[r²SCAN+D3(BJ)] TiOCl (Pmmn, #59), -1.5% [010] uniaxial strain: lattice constant a = 3.244 Å, lattice constant b = 3.929 Å, lattice constant c = 7.489 Å, density = 3.456 g/cm³, mean distance to the nearest neighbour = 2.113 Å, shortest distance from Ti to its first shell of neighbours = 1.968 Å [expt.: TiOCl (Pmmn): a = 3.354 Å (295 K, powder X-ray Rietveld refinement, on the paper's own axes); unstrained TiOCl (FeOCl type, Pmmn): density 3.14 g/cm³ (293 K, pycnometry)]
[optB88-vdW] Nb3Cr (Immm, #71) (remark: doubtful: it includes the strain energy of another functional's geometry): formation energy = 0.08 eV/atom
[HSE] BaSiSe3 (C2/m, #12): computed smallest direct gap = 3.305 eV
[GGA-PBEsol] EuGaGe (P6_3/mmc, #194): volume = 21.8 Å³/atom [expt.: volume 23.68 Å³/atom (292 K, diffraction)]
[GGA-PBEsol] InSc2Al4N7 (R3m, #160), (0001) plane strained biaxially by +2%, remaining dimensions unchanged: hole mass (harmonic mean over directions) = 0.710 m_e, energy relative to the unstrained cell = 11.36 meV/atom, mean in-plane stress, positive in tension = 7.351 GPa
[HSE06+D3] C4H4N6S5 (P21/c): density = 2.052 g/cm³, mean distance to the nearest neighbour = 1.338 Å, lattice constant a = 6.854 Å, lattice constant b = 14.67 Å, lattice constant c = 9.980 Å, β of the conventional cell = 107.0 °
[r²SCAN] Sc3Hf3MnTeSe (P-6, #174), ferromagnetic (10-10) planes stacked antiferromagnetically: density of states within about 0.4 eV of the Fermi level = 0.713 states/eV per atom, largest spin moment on one atom = 1.699 μB
[HSE06+D3(BJ)] Ta3SBr7 (Cm, #8), -1.5% [010] uniaxial strain: computed smallest direct gap = 1.636 eV, median energy of the optical transitions = 6.494 eV
[rVV10] SiCl2F3I (Cmce), at 1 GPa: computed smallest direct gap = 2.112 eV
[PET-MAD-S 1.6 (machine-learned potential)] Li2TcF6 (P-3m1, #164): elastic constant C11 = 56.92 GPa, elastic constant C12 = 27.06 GPa, elastic constant C13 = 3.27 GPa, elastic constant C33 = 9.36 GPa, elastic constant C44 = -1.46 GPa
[r²SCAN] SiGe (P-6m2), -1.5% biaxial strain in the (10-10) plane: electron effective mass = 0.32 m_e
[HSE] CsNaMg2P2 (P4mm, #99): computed band gap = 1.82 eV
[MACE-MPA-0 (machine-learned potential)] Mn3Fe3PdNi (C2/m, #12): volume = 12.8 Å³/atom
[r²SCAN] Ca2LaPt2PdPb3 (Amm2, #38): lowest optical phonon at the zone centre (negative if imaginary) = 57.36 cm⁻¹
[DFT-LDA] C10H8Br2F2N2Pt (P-1, #2), at 0.5 gigapascals: computed band gap = 1.99 eV
[GGA-PBEsol] Li3Zn (Fm-3m, #225): density of states within about 0.2 eV of the Fermi level = 0.442 states/eV per atom, mean Fermi velocity = 7.564 10⁵ m/s, shear modulus (Hill average) = 9.35 GPa, Young's modulus (Hill average) = 24.94 GPa, elastic constant C11 = 27.90 GPa, elastic constant C12 = 23.62 GPa
[r²SCAN] Zr2TiRh3 (Immm, #71), uniaxial [001] strain of +4.5%, laterally clamped (remark: doubtful): energy relative to the unstrained cell = 24.78 meV/atom
[rev-vdW-DF2] GaAs5 (Cc), at 8 GPa: volume = 18.9 Å³/atom
[r²SCAN] Cu2CdIn2Se5 (Cm, #8), biaxial ε∥ = -1.6%, (001) plane: volume = 25.1 Å³/atom
[MACE-MPA-0 (machine-learned potential)] NbSn2 (P6_422, #181): formation energy = -0.09 eV/atom
[PET-OMat-S (machine-learned potential)] Na2NiH4 (I4/mmm, #139): elastic constant C44 = 27.24 GPa, Poisson's ratio (Hill average) = 0.205, longitudinal speed of sound in a polycrystal = 5.453 km/s, transverse speed of sound in a polycrystal = 3.321 km/s, elastic Debye temperature = 511.0 K
[r²SCAN] Sc4TiCd5 (P4/mmm, #123), biaxial ε∥ = +0.5%, (110) plane (remark: doubtful): energy relative to the unstrained cell = 0.568 meV/atom, mean in-plane stress, positive in tension = 0.818 GPa
[SevenNet-0 (machine-learned potential)] Cu2CdSiO2Te2 (C2, #5): lowest optical phonon at the zone centre (negative if imaginary) = -36.53 cm⁻¹
[r²SCAN] Ag4InGa5 (Cm, #8) (remark: doubtful: it includes the strain energy of another functional's geometry): formation energy = 0.08 eV/atom